Within optB86b-vdW, Heusler Co2TiSn in Fm-3m is found to have a volume of 14 Å³ per atom. When it is measured, the volume is 13.96 Å³/atom (diffraction).
Li2SiO3 in Cmc2_1, #36 was studied in PET-OMat (a learned potential that was trained on PBE), at its own relaxed structure and not DFT's, where its volume equals 10 Å³ per atom. As measured, Li2SiO3 (Cmc21) has a volume of 9.84 Å³/atom (diffraction).